BaSrNiSbO6 (F-43m), ε_biax = -1% in the (001) plane / r2SCAN meta-GGA / N(E) within ~0.2 eV of EF: 0.164 states/eV per atom / elastic strain energy: 2.459 meV atom⁻¹ / mean in-plane stress σ∥ (positive = tensile): -3.010 GPa
CsRbLiSb (P2_1/m) / PET-MAD-S 1.6+D3(BJ) (machine-learned potential) / Hill-averaged shear modulus GH: 7.25 GPa / Hill Young's modulus EH: 18.54 GPa / VRH Poisson's ratio: 0.279 / longitudinal sound speed in the polycrystalline material: 2.557 km/s / polycrystalline shear wave velocity: 1.416 km/s / Debye temperature derived from elastic moduli: 137.5 K
SiSn (P-3m1), -1% uniaxial strain along [11-20] / HSE06 hybrid DFT / elastic strain energy: 0.997 meV atom⁻¹ / tension-positive uniaxial stress: -1.168 GPa
C8H4As2 (P2_1/c), at 2 GPa / DSH / calculated minimum direct energy gap: 2.253 eV
K2PdF3I (Amm2) / HSE06 hybrid DFT / volume per atom: 22 Å^3/atom
thortveitite-type Co2P2O7 / DFT (PBEsol) / volume per atom: 11 Å^3/atom; vs measured: volume 11.36 Å³/atom (298 K, diffraction)
CHN5O3 (Cc), -2.4% uniaxial strain along [001], other dimensions held / mTASK (remark: doubtful) / orientationally averaged effective hole mass (harmonic average): 5.194 m₀
V3Se2Te4 (P3m1), spins ferromagnetic / HSE06+D3(BJ) (remark: doubtful: it includes the strain energy of another functional's geometry) / E_form: -0.5 eV atom⁻¹
SrTaCl7 (P2_1/m) / TASK / calculated VBM–CBM gap: 3.1 eV
RuSe2 (P42/mnm) / CHGNet 0.3.0 (machine-learned potential) / volume per atom: 21 Å^3/atom; vs measured: RuSe2 (Pa-3): volume 17.42 Å³/atom (diffraction)
C6H18Si2Po (C2/c) / HSE06+D3 / calculated VBM–CBM gap: 4.3 eV
MgCdZn2S4 (I-4m2) / DFT (PBEsol) / volume per atom: 17 Å^3/atom
Nb3B2 (P4/mbm), ε_biax = -1.2% in the (001) plane / MACE-MPA-0 (machine-learned potential) / volume per atom: 13 Å^3/atom
NbRu3O8 (C2/m) / r2SCAN meta-GGA / N(E) within ~0.4 eV of EF: 0.656 states/eV per atom
NaLaSi2O6 (P4/mmm) / DFT (PBEsol) / calculated minimum direct energy gap: 3.942 eV
Ca4As2HBr (R-3m) / PET-OMat-S+D3(BJ) (machine-learned potential) (remark: without LO-TO splitting) / highest optical phonon frequency at Γ: 673 cm^-1
Mg4Sn3 (Immm), at 1.5 GPa / HISS / calculated VBM–CBM gap: 0.0 eV
Rh (R-3m) / TASK / N(E) within ~0.2 eV of EF: 1.452 states/eV per atom / Fermi-surface average of vF: 4.248 10⁵ m/s
3R-TaS2 / DFT-LDA / volume per atom: 18 Å^3/atom; vs measured: TaS2 (Fmm2): volume 35.06 Å³/atom (diffraction)
RuO4 (C2/c), at 3 GPa / r²SCAN+D3(BJ) / average electron effective mass: 2.66 m₀
Rb2CdGeO4 (I-4) / MACE-MPA-0 (machine-learned potential) / compression modulus: 46 GPa
Cd3SiO (Imma) / MACE-MPA-0 (machine-learned potential) / E_form: -0.2 eV atom⁻¹
CsHTe (P2_1/m), at 2 GPa / HSE06 hybrid DFT / volume per atom: 31 Å^3/atom
C26H8Cl2F14N2O4 (P-1) / HSE06+D3(BJ) (remark: without LO-TO splitting) / highest optical phonon frequency at Γ: 3236 cm^-1